When a (110)-oriented surface of tetragonal NbMo2O6 (P4_2/mnm) is calculated with r2SCAN meta-GGA, the ionization energy is 5.23 eV. We ran r2SCAN meta-GGA on Mg2SnSiN4 (I-42m) and found that its largest eigenvalue of κ_lat (r2SCAN, phonon BTE, T = 300 K) is 53.08 W m-1 K-1. We ran r²SCAN+U on orthorhombic CaCoGeO4 (Pnma) (remark: the magnetic order is undecided) and found that its magnetic moment per atom is 0.43 μ_B/atom. We ran r2SCAN meta-GGA on tetragonal YPd2Au4 (I4/mmm) and found that its V/N is 18.4 A^3/atom. We ran r2SCAN meta-GGA on a (010)-oriented surface of orthorhombic Cu2MnTe3 (Fdd2) and found that its γ_surf is 0.23 J m-2. We ran HSE06, intrinsic part, bands filled at 300 K on rutile lead(IV) oxide and found that its spin Hall conductivity (HSE06) is 6 ħ/e S/cm and its HSE06 spin Hall conductivity with spin polarization parallel to the spin current is 0 ħ/e S/cm. When tetragonal Ga2SbP (P-4m2) is calculated with fully quasi-harmonic phonons in HSE06 (with r²SCAN's k-mesh correction), the directionally averaged coefficient of linear thermal expansion at 300 K from HSE06 within the full quasiharmonic approximation is 6.3 ×10⁻⁶ K⁻¹. We ran r2SCAN meta-GGA on monoclinic ZrFe3Ge2 (P2_1/m) and found that its shear modulus μ is 64 GPa and its Young's modulus (Y) is 166 GPa. When monoclinic Lu2MoO6 (C2/c) is calculated with HSEsol, the magnetic moment per atom is 0.00 μ_B/atom. We ran an independent-particle absorption spectrum (r²SCAN+rVV10, shifted to HSE06's gap) on monoclinic Cu2ZnIn2S5 (Cm) and found that its calculated energy of the absorption threshold above the fundamental gap is 0.09 eV, its double refraction for 589 nm light is 0.181 and its refractive index at a wavelength of 589 nm is 2.77. When CaFe2O4-type strontium yttrate is calculated with HSE06 hybrid DFT, the calculated direct band gap is 5.30 eV. As measured, it has a band gap of 6.1 eV (vacuum-ultraviolet reflectance). When 1T-silicon(IV) sulfide is calculated with r2SCAN meta-GGA, the V/N is 19.4 A^3/atom. Experiment gives SiS2 (I-42d) a volume of 21.34 Å³/atom (diffraction). When tetragonal BeZnSi2P4 (I-4) (start: r²SCAN, carriers: holes) is calculated with G0W0 from r²SCAN, with spin-orbit coupling where it matters, averaged at 300 K, over all directions, the avg. m_h* at the G0W0 level is 0.55 m₀. When the (101) surface of SrMg4Pd (Pmma) is calculated with r2SCAN meta-GGA, the E_vac − E_F is 3.04 eV. We ran HSE06 hybrid DFT on orthorhombic AlTaO4 (aluminium tantalate) (Pbcn) and found that its ion-clamped dielectric constant is 4.24, its min ω_opt(Γ) is 90 cm⁻¹ and its highest Γ-point phonon frequency including LO–TO splitting is 879 cm⁻¹. We ran DFT (PBEsol) on perovskite lanthanum tungsten nitride (temperature: 300) and found that its largest eigenvalue of the κ_l tensor at 300 K (Peierls–Boltzmann equation, DFT-PBEsol) is 6.44 W m-1 K-1, its average lattice thermal conductivity of the isotopically pure crystal at 300 K (BTE, PBEsol) is 6.40 W m-1 K-1, its four-phonon scattering fraction for heat-carrying phonons at 300 K (BTE, PBEsol) is 5.9 %, its thermal-conductivity-weighted median phonon mean free path Λ_50 at 300 K (Boltzmann transport, PBEsol) is 10.2 nm, its phonon thermal conductivity in the a direction at 300 K from the BTE with PBEsol force constants is 6.44 W m-1 K-1 and its κ_L along b at 300 K (BTE, PBEsol) is 6.44 W m-1 K-1. We ran r²SCAN's bands fitted to HSE06's (with spin-orbit coupling) on tetragonal CaWO4 (calcium tungsten oxide) (I4_1/a) and found that its energy gap E_g of the band structure used, at the HSE06+SOC level is 5.79 eV. We ran r²SCAN+D4 on orthorhombic SiTe (silicon monotelluride) (Cmc2_1) and found that its lattice thermal conductivity κ_a at 300 K from r2SCAN BTE calculations is 13.60 W m-1 K-1, its BTE-calculated b-direction phonon thermal conductivity κ_ph at 300 K in r2SCAN is 1.34 W m-1 K-1, its lattice contribution to the c-axis thermal conductivity at 300 K from Boltzmann transport theory at the r2SCAN level is 14.19 W m-1 K-1, its four-phonon (4ph) share of scattering among the phonons responsible for heat transport at 300 K from the Peierls–Boltzmann equation in r2SCAN is 10.0 %, its Λ at κ_cum/κ_L = 0.5 (r2SCAN phonon BTE, 300 K) is 28.4 nm and its Tr(κ_L)/3 of the isotopically pure material at 300 K (BTE, r2SCAN functional) is 10.19 W m-1 K-1. When BaAu3Bi3 (P63/m) is calculated with r²SCAN+rVV10, with independent particles, the imaginary part of the film's refractive index at 248 nm is 1.98 and the Re(ñ) of the film at 248 nm is 1.53. When orthorhombic ZnCrN2 (Pna2_1) is calculated with r²SCAN, harmonic, the maximum phonon frequency (r2SCAN) is 679 cm⁻¹, the lowest wavenumber of the cell-doubling phonons calculated with r2SCAN (negative if imaginary) is 86 cm⁻¹, the edge wavenumber ratio ν_high/ν_low for the first gap in the r2SCAN lattice vibration spectrum (1 in the absence of a gap) is 1.29 and the C_V per unit volume at 298 K (r²SCAN, harmonic) is 2.748 MJ/(m³·K). When cubic V7Pd (Im-3m) is calculated with r2SCAN meta-GGA, the ΔH_f is -0.06 eV per atom. When Ca2Ga4Si5O18 (Cccm) is calculated with r2SCAN meta-GGA, the V/N is 15.0 A^3/atom. We ran r²SCAN with the gap of HSE06, with independent particles on monoclinic La2Zr2O7 (lanthanum zirconium oxide) (C2/m) and found that its imaginary part of the film's refractive index at 365 nm is 0.00 and its Re(ñ) of the film at 365 nm is 1.94. We ran HSE06 hybrid DFT on BiTeI (P3m1) and found that its calculated direct band gap is 1.76 eV. Measurements on BiTeI (P-3m1) find a band gap of 0.38 eV. We ran r2SCAN meta-GGA on Y2AuSn (Amm2) and found that its ratio of the second-largest to the largest principal plasma energy is 0.54, its total solar absorptance of a smooth, flat surface is 50 %, its T_vis (daylight, 200 nm thick film) is 0.00 %, its plasmonic FOM (−Re ε/Im ε) at 555 nm is 0.02, its reflectance at 555 nm is 48 % and its reflectance difference between polarizations at 555 nm is 15 points. We ran r2SCAN meta-GGA on C11b FeAl2 and found that its width of the spectral range with hyperbolic behavior is 0.00 eV, its chroma C* is 2, its L* colour parameter is 78, its CIELAB a* is 1, its CIELAB b* is -1 and its total solar absorptance of a smooth, flat surface is 49 %. When hexagonal LiC6 (P6/mmm) is calculated with r2SCAN meta-GGA, the TDDFT absorption depth at 30.4 nm is 28.2 nm, the TDDFT absorption depth at 58.4 nm is 5.6 nm, the reflectivity at 30.4 nm (TDDFT) is 1.2 % and the reflectivity at 58.4 nm (TDDFT) is 21.9 %. We ran r2SCAN meta-GGA on Y4TeS5 (C2/m) and found that its bulk modulus B is 41 GPa. We ran r2SCAN meta-GGA on a (010)-oriented surface of monoclinic Pt5Ge (C2/m) and found that its E_vac − E_F is 5.47 eV. We ran r²SCAN with the gap of HSE06, with independent particles on orthorhombic Ca2AlCrO5 (Ima2) and found that its imaginary part of the film's refractive index at 193 nm is 0.21 and its Re(ñ) of the film at 193 nm is 2.14. We ran r2SCAN meta-GGA on a (001)-oriented surface of orthorhombic Ni2Rh (Immm) and found that its E_vac − E_F is 4.54 eV. When the (10-10) surface of CaAl2O4 (P6322) is calculated with r2SCAN meta-GGA (remark: perhaps lowered by a distortion), the γ_surf is 1.15 J m-2.